Calculated properties

formula; symmetry; case; functional; remark; result; measured
Cd2SnGeP4; I-4; +3.6% biaxial strain in the (100) plane, other dimensions held; MACE-MPA-0+D3(BJ) (machine-learned potential); -; lowest zone-center optical phonon frequency (negative if imaginary) 56.22 cm-1; -
TiTa₂Nb₃; P4/mmm, tetragonal; -3% uniaxial strain along [110]; r²SCAN; without LO-TO splitting; highest Γ-point phonon frequency 216 cm-1; -
SrZrP2O8; C2/m; -; r²SCAN; -; "density 3.651 g cm⁻³; mean nearest-neighbor separation 1.661 Å; cell parameter a 8.327 Å; lattice constant b 5.339 Å; lattice parameter c 7.553 Å; conventional unit-cell parameter β 92.31 degrees"; -
RhCu₅; Cmmm, orthorhombic; +5.4% shear strain between [100] and [001]; GGA-PBEsol; -; lowest zone-center optical phonon frequency (negative if imaginary) 144.4 cm-1; -
FeGaGe; P4/nmm, tetragonal; -; HISS; -; "DOS near EF (about ±0.4 eV) 0.264 states/eV per atom; largest normal-mode wavenumber at the simulation cell's Brillouin-zone center 340.4 cm-1"; -
ordered In₀.₆Ga₀.₄As; R3m, rhombohedral; +3% biaxial strain in the (0001) plane, other dimensions held; r²SCAN; without LO-TO splitting; highest Γ-point phonon frequency 250 cm-1; unstrained In0.6Ga0.4As (alloy, F-43m): highest zone-centre phonon = 255 cm⁻¹ (far-infrared reflectivity)
V₅Mo₂; I4/mmm, tetragonal; at 2.5 GPa; r²SCAN; -; ΔV/V -1.130 %; -
zinc-blende cadmium selenide; F4̄3m, cubic; -0.8% uniaxial strain along [111]; GGA-PBEsol; -; "lattice thermal conductivity (κxx + κyy + κzz)/3 at 300 K 8.479 W m-1 K-1; lattice thermal conductivity perpendicular to the c axis at 300 K 8.434 W m-1 K-1; c-axis lattice thermal conductivity at 300 K 8.568 W m-1 K-1; mean κ_lat of the monoisotopic crystal at T = 300 K 8.776 W m-1 K-1"; "CdSe (hexagonal, P63mc): thermal conductivity = 6.9 W/(m K) (single crystal, along c, undoped); unstrained CdSe (P63mc): thermal conductivity = 9 W/(m K) (295 K); unstrained CdSe (hexagonal, point group 6mm, P63mc): thermal conductivity = 6.2 W/(m K) (single crystal, in the basal plane, 293 K)"
Fe3PtPd2; Cmmm; -; HSE; doubtful: it relaxed to a cell whose proportions differ from the given one's by over 8%; computed bandgap 0.00 eV; -
ordered Sn₀.₂₅Ge₁.₇₅C; P3m1, trigonal; +1% uniaxial strain along [11-20]; r²SCAN; -; strain averaged over the two transverse directions -0.214 %; -
ordered Ge₀.₂₅Si₀.₇₅; P2/m, monoclinic; -1.5% biaxial strain in the (010) plane; HSE; -; computed bandgap 0.60 eV; -
Cu2ZnSiSe2Te2; Fmm2; -; PET-OMat-S+D3(BJ) (machine-learned potential); without LO-TO splitting; highest Γ-point phonon frequency 373 cm-1; -
beta-selenium dioxide; -; -; evGW@r2SCAN; -; computed bandgap 6.36 eV; -
WTa₂Pt; P4/mmm, tetragonal; -; GGA-PBEsol; without LO-TO splitting; highest Γ-point phonon frequency 190 cm-1; -
Sc₃AuZn₃Si₂; P6̄2m, hexagonal; -; HSE; doubtful: it includes the strain energy of another functional's geometry; formation enthalpy -0.73 eV per atom; -
Rh₂NiCu₄; I4/mmm, tetragonal; -; HSE; doubtful: the cell isn't fully relaxed; formation enthalpy 0.18 eV per atom; -
BaMg2InGa; I4mm; -; HSE; -; V/N 28.1 Å3/atom; -
Tl₄SbBi₃; P4̄3m, cubic; -; TASK; -; computed bandgap 0.00 eV; -
anatase (titanium dioxide); -; -1.6% biaxial strain in the (001) plane; GFN1-xTB (tight binding); -; V/N 10.1 Å3/atom; unstrained TiO2 (I41/amd): volume = 11.37 Å³/atom (298 K, diffraction)
TaNbCN; Pmm2, orthorhombic; -; PBEsol+DMFT; -; "maximum dynamically screened moment of a d shell in the paramagnetic state 0.084 μ_B; largest instantaneous d-shell magnetic moment 1.637 μ_B; effective mass enhancement 1.046"; -
magnesium metasilicate post-perovskite; Cmcm, orthorhombic; -; rev-vdW-DF2; without LO-TO splitting; highest Γ-point phonon frequency 799 cm-1; MgSiO3 (R-3): highest zone-centre phonon = 802 cm⁻¹ (powder, 293 K, Raman spectroscopy)
ZnSn₂C₃N₆; C2/m, monoclinic; at 16 GPa; r²SCAN; doubtful: the gap is so narrow that the bands may be crossed or inverted; computed smallest direct gap 1.068 eV; -
ScAlRh₂; Fm3̄m, cubic; -; GGA-PBEsol; -; computed bandgap 0.00 eV; -
MgHg₂SeTe₂; P3m1, trigonal; -; GGA-PBEsol; -; bulk elastic modulus 42 GPa; -
MoRu₂Cu; I4/mmm, tetragonal; -; LDA; -; formation enthalpy 0.15 eV per atom; -
BeCu₂SnTe₄; I4̄, tetragonal; -2.4% uniaxial strain along [100]; MACE-MPA-0 (machine-learned potential); without LO-TO splitting; highest Γ-point phonon frequency 441 cm-1; -
Pb3HgSTe3; R3m; -; LDA; doubtful: the cell is unstable against strain in DFT; "c11 75.46 GPa; c12 50.47 GPa; c13 44.37 GPa; c33 71.40 GPa; c44 -6.10 GPa"; -
RbIrSe₂; R3̄m, rhombohedral; -; PET-OMat-S+D3(BJ) (machine-learned potential); -; V/N 23.6 Å3/atom; -
Ta₄V₂C₃; P3m1, trigonal; on the lattice of Ta4Nb2C3; r²SCAN; -; "mean nearest-neighbor separation 2.166 Å; mean bond length between the V site and its 3 nearest neighbours 2.109 Å"; -
InGa₂N₂As; P3m1, trigonal; +3.6% biaxial strain in the (10-10) plane; SevenNet-l3i5 (machine-learned potential); -; "strain energy 19.00 meV atom⁻¹; half-trace of the in-plane stress tensor (compression negative) 4.843 GPa"; -
Sr₂LaAgF₈; I4/mmm, tetragonal; on the lattice of Ca2LaAgF8; GGA-PBEsol; -; "lowest zone-center optical phonon frequency (negative if imaginary) 92.79 cm-1; one-third of the trace of the high-frequency dielectric tensor 2.627; directionally averaged long-wavelength refractive index 1.621; extraordinary minus ordinary refractive index 0.000"; -
MgZnSeS; P1, triclinic; -1.2% biaxial strain in the (001) plane; HSE; -; computed smallest direct gap 2.912 eV; -